| crystal | space group | case | theory | remark | highest-frequency Γ mode without LO–TO splitting [cm⁻¹] | experiment |
|---|---|---|---|---|---|---|
| cubic Ga$_{2}$MgSr | Fm$\bar{3}$m | - | DFT-PBEsol | without LO-TO splitting | 171 | - |
| tetragonal NiRuLaP$_{2}$ | I$\bar{4}$m2 | - | MACE-MPA-0 (machine-learned potential) | without LO-TO splitting | 312 | - |
| tetragonal GdOF | P4/nmm | - | DFT-r2SCAN | without LO-TO splitting | 530 | - |
| orthorhombic Pb$_{3}$Ge$_{5}$ | Amm2 | - | DFT-HSE06 | without LO-TO splitting | 237 | - |
| monoclinic Zr$_{3}$HfSc | Cm | under biaxial strain of +2.4% in the (001) plane, other dimensions fixed | DFT-r2SCAN | without LO-TO splitting | 186 | - |
| cubic BiNiLa | F$\bar{4}$3m | - | HISS+SOC | without LO-TO splitting | 141 | - |
| trigonal Hg$_{2}$Cd$_{3}$MgTe$_{6}$ | P3m1 | - | PET-OMAD-S (machine-learned potential) | without LO-TO splitting | 254 | - |
| trigonal Ru$_{2}$SrO$_{6}$ | P$\bar{3}$1m | -1.6% (10$\bar{1}$0) biaxial strain | DFT-r2SCAN | without LO-TO splitting | 677 | unstrained Ru2SrO6 (layered hexagonal, Ru honeycomb, P-31m): highest zone-centre phonon 632.5 cm⁻¹ (powder, 300 K, polarized Raman) |
| rhombohedral GaN | R3m | +1.6% (0001) biaxial strain | DFT-r2SCAN | without LO-TO splitting | 712 | unstrained GaN (F-43m): highest zone-centre phonon 552 cm⁻¹ |
| tetragonal CoFe$_{2}$Ge | P4/mmm | cell parameters taken from Fe$_{2}$SiGe | PET-OMat-S (machine-learned potential) | without LO-TO splitting | 307 | - |
| LiNbO3-type ZnSnO3 | R3c | - | DFT-r2SCAN | without LO-TO splitting | 701 | - |
| rhombohedral SnZrHfS$_{6}$ | R3 | - | rVV10 | without LO-TO splitting | 316 | - |
| HfNbZnIn | P4mm | - | HSE03 | without LO-TO splitting | 219 | - |
| Rh2ZnIn | P4/mmm | +2% biaxial strain in the (110) plane | DFT-HSE06 | without LO-TO splitting | 207 | - |
| rhombohedral FeCr$_{3}$Mo$_{2}$ | R$\bar{3}$m | at a pressure of 12 GPa | DFT-r2SCAN | without LO-TO splitting | 412 | - |
| rhombohedral SrCaF$_{2}$ | R$\bar{3}$m | - | DFT-HSE06 | without LO-TO splitting | 284 | - |
| orthorhombic Mg$_{2}$Cd$_{2}$STe$_{3}$ | Pmm2 | - | DFT-PBEsol | without LO-TO splitting | 307 | - |
| trigonal Ti$_{3}$NbSb$_{2}$P$_{2}$ | P3m1 | +3% axial strain along [0001] at fixed cross-section | DFT-r2SCAN | without LO-TO splitting | 399 | - |
| orthorhombic GaMo | Cmcm | - | DFT-PBEsol | without LO-TO splitting | 269 | - |
| orthorhombic TeO$_{2}$ | Fdd2 | shear strain of +1.5% between the [100] and [010] directions | DFT-r2SCAN | without LO-TO splitting | 763 | unstrained TeO2 (P43212): highest zone-centre phonon 786 cm⁻¹ (single crystal, 85 K, Raman scattering) |
| Ti3Pt | Pm-3n | at 3 GPa | DFT-HSE06 | without LO-TO splitting | 313 | - |
| cubic W | Pm$\bar{3}$n | under biaxial strain of +1.5% in the (001) plane, other dimensions fixed | DFT-r2SCAN | without LO-TO splitting | 240 | - |
| rhombohedral TaS$_{2}$ | R$\bar{3}$m | shear strain of +4.5% between the [11$\bar{2}$0] and [1$\bar{1}$00] directions | HSE06+D3(BJ) | without LO-TO splitting | 402 | unstrained TaS2 (2H, P63/mmc): highest zone-centre phonon 404 cm⁻¹ (single crystal, 300 K, Raman spectroscopy) |
| tetragonal Ni$_{2}$CaSi$_{2}$N | I4/mmm | - | DFT-r2SCAN | without LO-TO splitting | 969 | - |